Calculated properties

Sc4PSeS2 (Imma), Imma order with 62% unlike pairs by r²SCAN => heat of formation -2.0 eV per atom
rock-salt HgS by PET-MAD-S 1.6 (machine-learned potential) (remark: doubtful: it includes the strain energy of another functional's geometry) => heat of formation -0.1 eV per atom [experimental value: HgS (P3121): formation enthalpy = -58.2 kJ/mol (298 K, red form)]
FeMn3Ni3 (P1, triclinic) by HSE (remark: doubtful: it includes the strain energy of another functional's geometry) => heat of formation 0.3 eV per atom
C4H7N3Se2 (P21/c, monoclinic) by rVV10 => heat of formation 0.0 eV per atom
CoFeAs (F-43m, cubic) by WC => heat of formation 0.0 eV per atom
TaPt2 (Immm, orthorhombic) by BEEF-vdW => heat of formation -0.7 eV per atom
BaYAgTe3 (Cmcm, orthorhombic) by AM05 (remark: doubtful: it includes the strain energy of another functional's geometry) => heat of formation -1.3 eV per atom
LaAuSb (P63/mmc, hexagonal) by DFT-LDA (remark: doubtful: it includes the strain energy of another functional's geometry) => heat of formation -1.0 eV per atom
InGa2Al3As6 (P3m1) by HSE (remark: doubtful: it includes the strain energy of another functional's geometry) => heat of formation -0.5 eV per atom
Fe4Ni2GaGe (P-4m2, tetragonal) by GGA-PBEsol => heat of formation -0.2 eV per atom
Mn3FePdNi3 (P4mm, tetragonal) by r²SCAN => heat of formation -0.2 eV per atom
Si5CSn4 (R3m) by HSE (remark: doubtful: it includes the strain energy of another functional's geometry) => heat of formation 0.4 eV per atom
La2V2B3 (C2/m) by vdW-DF (remark: doubtful: it includes the strain energy of another functional's geometry) => heat of formation -0.1 eV per atom
CuPbF6 (P3, trigonal) by r²SCAN => heat of formation -2.0 eV per atom
Nb3V (Cmcm, orthorhombic) by PET-OMat-S (machine-learned potential) => heat of formation 0.1 eV per atom
HfVSe3Te (Pm), spins ferromagnetic by rev-vdW-DF2 => heat of formation -0.9 eV per atom
CaCu3InS4 (Ama2, orthorhombic) by r²SCAN => heat of formation -0.8 eV per atom
Au6Si (R-3, rhombohedral) by GGA-PBEsol => heat of formation 0.0 eV per atom
Al3S4 (Fd-3m, cubic) by r2SCAN+D4 => heat of formation -1.1 eV per atom
Lu3Fe2Co6Ni (R-3m, rhombohedral) by PET-OMat-S (machine-learned potential) => heat of formation -0.3 eV per atom
MoNi2Cu (P4/mmm, tetragonal) by rMS-RPBEl (remark: doubtful: it includes the strain energy of another functional's geometry) => heat of formation 0.0 eV per atom
YWO4 (I41/a, tetragonal) by GGA-PBEsol => heat of formation -2.7 eV per atom
FeRhAl2 (P4/mmm, tetragonal) by r²SCAN => heat of formation -0.7 eV per atom
Ga4N2PSb (Cm, monoclinic) by MS0 (remark: doubtful: it includes the strain energy of another functional's geometry) => heat of formation 0.2 eV per atom
ordered CoNiGe0.5Si0.5 (P4mm, tetragonal) by WC (remark: doubtful: it includes the strain energy of another functional's geometry) => heat of formation -0.3 eV per atom
SnSe (Imm2, orthorhombic) by optB88-vdW => heat of formation -0.5 eV per atom [experimental value: SnSe (Pnma): formation enthalpy = -21.7 kcal/mol (298 K, hot-zone calorimetry)]
YTaO4 (Cmc21, orthorhombic) by r²SCAN => heat of formation -3.5 eV per atom [experimental value: YTaO4 (M' monoclinic, P2/c): formation enthalpy = -2067 kJ/mol (powder, 298 K, oxide melt solution calorimetry with literature oxide enthalpies)]
ScIrRu2 (P4/mmm, tetragonal) by MACE-MPA-0 (machine-learned potential) => heat of formation -0.3 eV per atom
MgSnO3 (P4mm, tetragonal) by DFT-LDA (remark: doubtful: it includes the strain energy of another functional's geometry) => heat of formation -2.0 eV per atom
RhCo2Cu2Al5 (C2/m, monoclinic) by DFT-LDA (remark: doubtful: it includes the strain energy of another functional's geometry) => heat of formation -0.5 eV per atom
Sc4TaCd5 (P4/mmm, tetragonal) by GGA-PBEsol => heat of formation -0.1 eV per atom
Hf4NiP (P4/mcc, tetragonal) by BEEF-vdW => heat of formation -0.6 eV per atom